Computed values

According to RPBE, LuNbO$_4$ (lutetium niobate) (No. 26) (remark: doubtful: it includes the strain energy of another functional's geometry) has an E$_{form}$ of -2.81 eV per atom.
According to PBEsol+D3(BJ), ordered In$_{0.25}$Ga$_{0.25}$Al$_{0.5}$N (No. 1) (remark: doubtful: it includes the strain energy of another functional's geometry) has an E$_{form}$ of -1.06 eV per atom.
According to LDA, TiZrPbSrO$_6$ (No. 82) has an E$_{form}$ of -3.20 eV per atom.
At the GGA-PBEsol level, GaPt$_2$Sb (No. 31) shows an E$_{form}$ of -0.52 eV per atom.
At the r²SCAN level, B2 rhodium aluminide (No. 221) (remark: doubtful: it includes the strain energy of another functional's geometry) shows an E$_{form}$ of -1.15 eV per atom. When it is measured, the formation enthalpy is -212.7 kJ/mol (powder, direct synthesis calorimetry).
According to SCAN, Ga$_2$In$_2$NAs$_3$ (No. 6) (remark: doubtful: it includes the strain energy of another functional's geometry) has an E$_{form}$ of -0.13 eV per atom.
At the MACE-MPA-0 (machine-learned potential) level, Ga$_3$ScO$_6$ (No. 8) shows an E$_{form}$ of -2.35 eV per atom.
According to PBEsol+D3(BJ), NaSH (sodium hydrosulfide) (No. 57) has an E$_{form}$ of -0.79 eV per atom. In experiments on NaSH (R-3m), the formation enthalpy is -237.23 kJ/mol (298 K).
At the SevenNet-0 (machine-learned potential) level, MgSnSb2 (R3m) shows an E$_{form}$ of -0.14 eV per atom.
According to LDA, Hf2W (Fmmm) (remark: doubtful: it includes the strain energy of another functional's geometry) has an E$_{form}$ of 0.16 eV per atom.
According to MACE-MPA-0 (machine-learned potential), BaGeO$_3$ (barium germanate) (No. 194) has an E$_{form}$ of -2.30 eV per atom.
At the PBE+D3(BJ) level, W2MoReSe8 (Pm) shows an E$_{form}$ of -0.44 eV per atom.